Computed values

We ran rev-vdW-DF2 on a sheet of SnBiSbTe4 (space group R3m) (2 layers) (remark: doubtful) and found that its electron affinity is 4.5 eV.

We ran GGA-PBEsol on CuPt-ordered InSb0.5As0.5 and found that its lattice parameter along the a axis is 4.460 angstrom, its c is 21.89 angstrom, its mass density is 5.633 g/cm³, its average nearest-neighbour interatomic distance is 2.686 angstrom and its mean nearest-neighbour (NN) distance of antimony for a coordination number of 4 is 2.787 angstrom.

We ran r2SCAN meta-GGA on an indium atom occupying a germanium lattice site (InGe) in HfGeO4 (space group Cmmm, #65) (substituted fraction x = 1/4) (remark: doubtful: it includes the strain energy of another functional's geometry) and found that its ΔE_sub is 1.6 eV.

When Na (space group P63/mmc) is calculated with r2SCAN+D3(BJ), the V/N is 36 A^3/atom. In the lab, it shows a volume of 37.81 Å³/atom (5 K, diffraction).

When BiSbBr6 (space group R3, #146) is calculated with PBE+D3(BJ), the elastic stiffness coefficient c13 is 5.18 GPa, the elastic stiffness coefficient c33 is 16.38 GPa and the elastic stiffness coefficient c44 is 4.88 GPa.

When LiNaSe (space group F-43m, #216) is calculated with GGA-PBE (remark: without LO-TO splitting), the top zone-centre optical mode is 235 cm^-1.

We ran GGA-PBEsol on the (11-20) facet of VTl2CS (space group P-6m2, #187) (6.9 Å thick film) and found that its net spin moment is 0.2 μB/atom.

We ran rev-vdW-DF2 on Sn2BiSb3Te8 (space group Cm) and found that its formation energy per atom is -0.2 eV per atom.